Simulation summary

- CuTi [P-6m2, hexagonal], at p = 7.5 GPa: LDA mean atomic volume 12.7 Å3/atom [experiment: CuTi (P4/mmm) at ambient pressure: volume 14.08 Å³/atom (diffraction)]
- Mg2RbCsCl6 [P-6m2, hexagonal]: PBE mean atomic volume 29.2 Å3/atom
- SnSrO3 [Cmcm, orthorhombic], at p = 7.5 GPa: MACE-MPA-0 (machine-learned potential) mean atomic volume 13.1 Å3/atom [experiment: SnSrO3 (Pnma) at ambient pressure: volume 13.13 Å³/atom (diffraction)]
- TiMnAsP [P3m1, trigonal]: MACE-MPA-0 (machine-learned potential) mean atomic volume 15.5 Å3/atom
- TiZr2HfO8 [I-42m, tetragonal]: PBEsol mean atomic volume 10.9 Å3/atom
- wurtzite InN [P63mc], at 3 GPa: PBE+D3 mean atomic volume 15.5 Å3/atom [experiment: InN (P63mc) at ambient pressure: volume 15.39 Å³/atom (diffraction)]
- zinc-blende AlP [F-43m, cubic], at p = 1.5 GPa: WC mean atomic volume 20.4 Å3/atom
- Hg2STe [P3m1], +1% biaxial strain in the (0001) plane: WC mean atomic volume 30.4 Å3/atom
- Sn2InCuAg4 [Pm, monoclinic], (010)-plane biaxial strain: -2%: r²SCAN mean atomic volume 19.2 Å3/atom
- calcite (CaCO3): PBEsol+D3 mean atomic volume 12.0 Å3/atom [experiment: volume 12.29 Å³/atom (298 K, diffraction)]
- MgCdHg2Te4 [Pmm2], +1.5% uniaxial strain along [001]: PET-MAD-S 1.6+D3(BJ) (machine-learned potential) mean atomic volume 34.4 Å3/atom
- Bi2O2S [I4/mmm, tetragonal]: PBEsol mean atomic volume 17.3 Å3/atom
- GaScN2 [P4/mmm, tetragonal]: PBE mean atomic volume 10.8 Å3/atom
- TaNiSi2 [Pmn21]: PBE mean atomic volume 13.5 Å3/atom
- SiGe [P-6m2], +2.4% biaxial strain in the (10-10) plane: Tersoff (force field) mean atomic volume 22.0 Å3/atom
- HfZr3O8 [Pmmm]: PBE mean atomic volume 13.0 Å3/atom